DFT results

With AM05, we obtain for a S substitutional on C (next to 3 Nb and 3 Ti) in Al2NbTi3C2 [P3m1] (substituted fraction x = 1/8) an electronic density of states near the Fermi level (within about 0.4 eV) of 0.407 states/eV per atom.
Calculations on a two-dimensional structure of ordered AlSe0.5S0.5 [R3m] (2-layer) with DFT (LDA) (remark: doubtful) yield a VBM depth below vacuum of 5.73 eV.
Calculations on a Cr substitutional on W in tungstenite (tungsten disulfide) [P63/mmc] (substituted fraction x = 1/8) with DFT-PBE (remark: doubtful: it includes the strain energy of another functional's geometry) yield a substitutional energy of 0.66 eV.
With DFT-PBE, we obtain for CoPtRhCuAl8 [Cmmm] a mean atomic volume of 16.6 A^3/atom.
In experiments on WSi2 (I4/mmm), the work function is 4.62 eV. Calculations on the (001) surface of tetragonal WSi2 [I4/mmm] (15.6 Å film) with rev-vdW-DF2 yield a work function of 4.68 eV.
Calculations on a neutral C vacancy (site 3 of 4) in ordered Ge0.5Si2Sn0.5C2 [P3m1] (cell size N_atoms = 30) with GFN1-xTB (tight binding) yield an electronic density of states near the Fermi level (within about 0.4 eV) of 0.143 states/eV per atom.
Measurements on In3Sc (Pm-3m) find a volume of 22.18 Å³/atom (diffraction). Calculations on AuCu3-type In3Sc with PET-MAD-S 1.6 (machine-learned potential) yield a mean atomic volume of 22.6 A^3/atom.
Calculations on a neutral N vacancy in Al2NP [R3m] (cell size N_atoms = 28) with vdW-DF-C09 (remark: doubtful: the moment doesn't fit the electron count, so bands are partly filled on this k-mesh) yield a total spin magnetic moment of the cell of 0.778 μB and a largest local spin magnetic moment μ_spin of 0.107 μB.
With DFT-PBEsol, we obtain for the (100) surface of Ag4TiS4 [I-42m] (11.8 Å film) an E_surf of 0.54 J/m².
With HSE06@PBE, we obtain for a (001) surface slab of HfO2 (hafnium oxide) (thickness: approx. 10 Å) a VBM depth below vacuum of 7.09 eV.
With rev-vdW-DF2, we obtain for a Ga substitutional on Fe in CdI2-type iron(II) iodide (substituted fraction x = 1/8) an electronic density of states near the Fermi level (within about 0.4 eV) of 0.932 states/eV per atom, an electron spin polarization in an energy window around E_F of -13.37 %, a total spin magnetic moment of the cell of 4.47 μB and a largest local spin magnetic moment μ_spin of 3.340 μB.
Measurements on SiO2 (α-tridymite) find a density of 2.27 g/cm³ (298 K). With DFT-PBEsol, we obtain for SiO2 (silica) [Pna21] a lattice parameter a of 5.090 Å, a b of 7.036 Å, a c-axis lattice parameter of 5.038 Å, a density of 2.212 g/cm³, a mean nearest-neighbour (NN) spacing of 1.620 Å and a minimum interatomic distance of 1.620 Å.
With r²SCAN+rVV10, we obtain for a Fe substitutional on Ge in ordered ZnSi0.5Ge0.5As2 [I-4] (substituted fraction x = 1/4) a total spin magnetic moment of the cell of 4 μB and a largest local spin magnetic moment μ_spin of 3.314 μB.
With SevenNet-0+D3(BJ) (machine-learned potential), we obtain for a sheet of tolbachite (CuCl2) [C2/m] (1 layer) a cleavage energy of 0.21 J/m².
When Cr2O3 (R-3c) is measured, the ordered moment is 2.76 μB (corundum, for Cr). With rSCAN, we obtain for alpha-chromia a largest local spin magnetic moment μ_spin of 2.740 μB.
Calculations on a neutral Ta self-interstitial in Ta2O5 (tantalum pentoxide) [Pbam] (cell size N_atoms = 28) with DFT-r2SCAN yield a total spin magnetic moment of the cell of 1 μB and a largest local spin magnetic moment μ_spin of 0.620 μB.